DFT results

When SnC [P63mc] is calculated with GLLB-SC, the calculated energy band gap is 1.07 eV.
When GaAlIn2Sb4 [Pm] (1/1 SL) is calculated with DFT-r2SCAN, the ΔEf is -0.22 eV per atom.
We ran PBE+D3(BJ) on a 2D slab of BiSbSe2Te (bilayer, 0° twist, Se atop Sb) and found that its IP is 5.34 eV.
When CuCoAs2P2 [P-1] (2/2 SL) is calculated with MACE-MPA-0 (machine-learned potential), the atomic volume is 15.9 Å³ per atom.
When CsRbSe [P4/mmm] (4 + 4 superlattice) is calculated with PET-OMat-S (machine-learned potential), the ΔEf is -1.07 eV per atom.
We ran PBE+D3(BJ) on a 2D slab of Bi2SeTe2 and found that its ΔEf is -0.21 eV per atom.
We ran DFT-PBEsol on Sc2CsCAs [P4mm] (remark: doubtful) and found that its hole eff. mass (directional harmonic avg.) is 0.970 m_e.
When a sheet of WSSe (two layers, parallel, S over a hollow) is calculated with DFT-PBE (remark: doubtful), the IP is 4.19 eV.
We ran PBEsol+D3(BJ) on a 2D slab of tin disulfide (double layer, interlayer rotation 180°, S at the Sn top site) and found that its EA is 5.65 eV.
When VTiGe2 [Immm] is calculated with PET-OMat-S (machine-learned potential), the atomic volume is 15.4 Å³ per atom.
When WMoS2Se2 [P-6m2] (1/1 SL) is calculated with vdW-DF-cx, the me* is 0.63 m_e.
When SnGeSeTe [Pm] is calculated with rVV10, the hole eff. mass (directional harmonic avg.) is 0.289 m_e.
When a sheet of ZrSSe is calculated with PBE+D3(BJ), the EA is 5.18 eV.
When a 2D slab of GaInTe2 is calculated with r2SCAN+D3(BJ) (remark: doubtful), the IP is 5.66 eV.
When W3Ta [R-3m] is calculated with DFT-r2SCAN, the ΔEf is -0.08 eV per atom.
We ran PET-OMat-S (machine-learned potential) on NbZrCN [Pmm2] (4/4 SL) and found that its ΔEf is -1.06 eV per atom.
We ran GFN1-xTB (tight binding) on Al4P3As [Amm2] and found that its atomic volume is 21.4 Å³ per atom.
When TaWS4 [P-6m2] is calculated with r2SCAN+rVV10, the DOS near EF (about ±0.4 eV) is 0.316 states/eV per atom.
We ran PET-OMat-S (machine-learned potential) on TiTaCN [P3m1] and found that its ΔEf is -0.84 eV per atom.
When HfZrCr2C2N2 [P3m1] (1 + 1 superlattice) is calculated with MACE-MPA-0 (machine-learned potential) (remark: not the ground state), the ΔEf is -0.45 eV per atom.
We ran PET-OMat-S (machine-learned potential) on Co2GeSi [Pmn21] and found that its atomic volume is 12.5 Å³ per atom.
When a 2D slab of molybdenum ditelluride (bilayer, parallel stacking, Te above a hollow site) is calculated with rev-vdW-DF2, the a is 3.544 angstrom, the mean nearest-neighbour distance is 2.732 angstrom, the geometric thickness (center to center of the outermost atoms) is 10.73 angstrom and the center-to-center interlayer distance is 7.111 angstrom.
When cubic Laves phase Zn2Mg is calculated with DFT-PBE, the DOS near EF (about ±0.4 eV) is 0.262 states/eV per atom.
In the lab, AuTi (Pm-3m) shows a volume of 17.23 Å³/atom (diffraction). When AuTi [P-3m1] (2/2 SL) is calculated with DFT-PBE, the atomic volume is 17.8 Å³ per atom.